Task: estimate the DFT-r2SCAN result for CaTaB4 [P6/mmm].
Answer: net magnetic moment 0.00 μB/atom

Q: What does DFT-r2SCAN give for the (20-1) surface of Tc5Si [C2/m]?
A: The surface energy is 2.53 J/m2.

Q: What does DFT-r2SCAN give for the (110) facet of Nb5Ge [Cmmm, No. 65]?
A: The surface energy is 2.19 J/m2.

Task: estimate the DFT-r2SCAN result for Zr8C3O2 [R-3m, No. 166].
Answer: density 6.61 g/cm³, energy above competing phases 20 meV/atom, cohesive energy 7.10 eV/atom and states at Fermi level 0.40 per eV per atom

Task: estimate the DFT-r2SCAN result for the (010) facet of Nb4Ru [C2/m, No. 12].
Answer: work function 4.39 eV

As measured, FeO(OH) (Pmn21) has a bulk modulus of 135 GPa (synchrotron X-ray diffraction).
Task: estimate the r²SCAN+U result for ε-FeO(OH) [Pmn2_1, No. 31].
Answer: bulk modulus 145 GPa

Task: estimate the DFT-r2SCAN result for Mg2Pd3In3 [P6_3/mcm, No. 193].
Answer: bulk modulus 86 GPa

Q: What does DFT-r2SCAN give for PmMg [Pm-3m, No. 221]?
A: The density is 4.85 g/cm³, the energy above competing phases is -18 meV/atom and the states at Fermi level is 1.11 per eV per atom.